Computed values

According to r2SCAN+rVV10, the scandium nickel germanide Sc$_{5}$Ni$_{4}$Ge$_{6}$ (space group Immm) has a formation energy per atom of -0.81 eV atom⁻¹.
At the r2SCANh level, the lead magnesium zinc oxide PbMg$_{11}$Zn$_{24}$O$_{36}$ (space group Fmm2) shows a net magnetic moment μ of 0.00 μB per atom.
At the DD-r2SCANH with spin-orbit coupling level, silver orthoborate (Ag$_{3}$BO$_{3}$) (space group R-3c) shows an offset of the lowest direct gap above the band gap computed with DD-r²SCANH of 0.14 eV.
According to DFT (r2SCAN), Sr6BiO8 (space group Fm-3m) (remark: the magnetic order is undecided) has a largest local moment of 0.08 Bohr magnetons, a μ_0M_s of 0.03 T and a magnitude of the spin polarization at the Fermi level of 49 %.
According to RPBE, Zr$_{5}$Si$_{3}$N (11-22) (space group P6$_{3}$/mcm) has an E$_{ads}$(O) from RPBE of -2.523 eV.
According to hybrid DFT (HSE06), monoclinic Rb₃GdBr₆ (space group C2/c) has a calculated E$_{g}$^dir of 5.32 eV and a calculated fundamental gap including spin–orbit effects of 5.09 eV.
According to DFT (r2SCAN), a dilute Al solute in Ni7PdSi8 (space group P-1) has an enthalpy of solution of Al of -0.46 eV, a solution energy of Al referenced to its chemical potential at saturation of 0.40 eV and a change in crystal volume on incorporating a single aluminum impurity of 1.1 Å^3.
At the derived from HSE06, and from the study of self-trapping (r2SCAN, with the carrier's self-interaction removed), with any spin-orbit correction level, Ag2TiO3 (space group C2/c) shows a calculated energy gap, corrected for any spin-orbit coupling, minus the depth of the self-trapped electron state below the CBM of 1.64 eV.
At the DFT (r2SCAN) level, the (112) facet of Y-Ni-Cu compound Y$_{2}$Ni$_{2}$Cu (space group Immm) (no spin) shows an electron work function of 3.33 eV.
At the DFT (r2SCAN) level, the (112) surface of Ca2AgGa7 (space group P-4m2) shows a surface energy σ of 0.79 J m⁻².
At the the study of a defect (r2SCAN, against HSE06's band edges) level, the Ga$_{\mathrm{i}}$ defect in magnesium gallium aluminum oxide MgGaAlO$_{4}$ (space group P4$_{1}$22) shows a mid-gap defect formation energy in the most favourable chemical-potential limit of 3.44 eV and a formation energy of the interstitial with the Fermi level at midgap, referenced to the pure element of 3.44 eV.
According to DFT (r2SCAN), the Vac$_{\mathrm{C}}^{0}$ defect in tantalum vanadium carbide Ta$_{2}$VC$_{3}$ (space group C2/m) has a total magnetic moment change ΔM upon vacancy formation of 0.46 Bohr magnetons.
At the r2SCAN+rVV10 level, Cu3In (space group P63/mmc) shows a D$_{calc}$ of 9.30 g/cc, a decomposition energy ΔE$_{d}$ (compound minus competing phases) of 19 meV/atom, an atomisation energy per atom of 3.78 eV atom⁻¹ and an electronic DOS g(E$_{F}$) of 0.32 per eV per atom.
At the r2SCAN+rVV10 level, the (010) surface of wurtzite-derived Mg2SbN3 (space group Cmc21) shows a surface energy σ of 1.69 J m⁻².
According to DFT (r2SCAN), the strontium zinc tin selenide SrZnSnSe$_{4}$ (space group Fdd2) has a formation energy per atom of -1.11 eV atom⁻¹.
At the HSE06+D3 level, Hg$_{2}$GeSe$_{4}$ (space group I-4) shows a calculated E$_{gap}$ of 1.29 eV. Experimentally, it has a band gap of 1.17 eV (low-temperature tetragonal).
At the r2SCAN+rVV10 level, CuAu-ordered Ga$_{2}$SbAs (100) (space group P-4m2) shows a surface energy σ of 0.72 J m⁻².
According to hybrid DFT (HSE06), the lutetium bismuth oxide LuBiO$_{4}$ (space group P4/nbm) has a net magnetic moment μ of 0.00 μB per atom.
At the r2SCAN+U, with faces that a learned potential relaxed and DFT didn't level, the iron aluminum titanium oxide FeAlTiO$_{5}$ (space group Cmc2$_{1}$) shows a formation energy of a 5 nm nanoparticle from MLIP-relaxed slabs (no DFT relaxation) of -2.686 eV atom⁻¹.
According to DFT (r2SCAN), the platinum silicide Pt$_{5}$Si$_{2}$ (space group C2/c) has a formation energy per atom of -0.55 eV atom⁻¹.
According to DFT (r2SCAN), the Ag-Zn-Sn compound Ag$_{6}$ZnSn (space group Pmm2) has a V/N of 17.6 Å3/atom.
According to r2SCAN+rVV10, Sr$_{8}$As$_{5}$I (space group I-4) has a formation energy per atom of -1.46 eV atom⁻¹.
At the r2SCAN+rVV10 level, the (110) facet of titanium niobium nitride TiNbN$_{2}$ (space group P4/mmm) shows a surface energy σ of 1.63 J m⁻².
At the hybrid DFT (HSE06) level, InSiS3 (space group P-31m) shows a calculated E$_{g}$^dir of 2.85 eV and a calculated fundamental gap including spin–orbit effects of 1.99 eV.
According to DFT (r2SCAN), orthorhombic DyFe₆Ge₆ (space group Cmcm) has a shear modulus of 82 GPa and a Young's modulus of 203 GPa.
At the DFT (r2SCAN) level, the barium manganese gallium fluoride BaMnGaF$_{7}$ (space group C2/c) shows a V/N of 13.3 Å3/atom. In experiments on it, the volume is 13.45 Å³/atom (293 K, diffraction).
At the DFT (r2SCAN) level, the (001) facet of magnesium rhodium arsenide Mg$_{2}$Rh$_{3}$As$_{3}$ (space group Immm) shows a surface energy σ of 0.50 J m⁻².
At the DFT (r2SCAN) level, interstitial B in Sc2SnSb (space group Cmcm) shows a binding energy E$_{b}$ of one inserted B atom of -1.55 eV, a volume change on inserting one B atom of -0.2 Å^3 and a change in the cell's net magnetic moment due to a single boron interstitial of 0.00 Bohr magnetons.
According to DFT (r2SCAN), the (01-15) facet of Fe-Co-Al compound Fe$_{2}$Co$_{2}$Al (space group R-3m) has a r²SCAN adsorption energy E$_{ads}$ of molecularly adsorbed H$_{2}$ of -0.21 eV.
According to DFT (r2SCAN), the (011) facet of Ce-Ag-Sn compound Ce$_{3}$Ag$_{4}$Sn$_{4}$ (space group Immm) has a surface energy σ of 0.97 J m⁻².
At the DFT (r2SCAN) level, the scandium aluminum boride ScAlB$_{3}$ (space group Cmcm) shows a V/N of 9.9 Å3/atom.
According to DFT (r2SCAN), the Mn-Ni-Zn compound MnNi$_{4}$Zn$_{3}$ (space group R-3m) has a largest local moment of 3.66 Bohr magnetons, a μ_0M_s of 0.67 T, a magnitude of the spin polarization at the Fermi level of 22 % and a min(E$_{non}$-FM) − E$_{FM}$ of 28 meV per magnetic atom.